Task: estimate the DFT-PBEsol result for SrZrSe3 (space group Pnma) (-0.5% uniaxial strain along [001]).
Answer: volume per atom 24.9 Å³/atom

Task: estimate the vdW-DF-cx result for PoSbBr (space group P3m1).
Answer: elastic stiffness c33 49.15 GPa, elastic stiffness c44 24.29 GPa and Poisson's ratio (Voigt–Reuss–Hill average) 0.282

Task: estimate the DFT (LDA) result for MnPd2PtNi4 intermetallic (space group P4/mmm).
Answer: net magnetic moment μ 0.70 μB per atom

Q: What does v2-sregTM give for FePd4 intermetallic (space group I4/m) (parallel (FM) spin order)?
A: The maximum spin magnetic moment on a single atom is 3.301 μB.

Task: estimate the HSE06+D3(BJ) result for C16H11ClO (space group P1) (+2.25% [010] uniaxial strain, lateral dimensions fixed).
Answer: theoretical minimum direct energy gap 3.095 eV and direction-averaged hole mass mh (harmonic mean) 2.898 m0

Task: estimate the optB88-vdW result for ruthenium silicide (Ru11Si5) (space group Pm-3m) (remark: doubtful: it includes the strain energy of another functional's geometry).
Answer: enthalpy of formation -0.06 eV/atom

Task: estimate the DFT-PBEsol result for thoreaulite (Ta2SnO6).
Answer: volume per atom 12.9 Å³/atom
In experiments on Ta2SnO6 (Cc), the volume is 12.85 Å³/atom (diffraction).

Task: estimate the MACE-MPA-0 (machine-learned potential) result for Ba4ZrTaRu2O12 (space group R-3m) (+1% (0001) biaxial strain, out-of-plane dimension fixed).
Answer: elastic strain energy 2.344 meV atom⁻¹ and mean in-plane normal stress in the tension-positive convention 2.475 GPa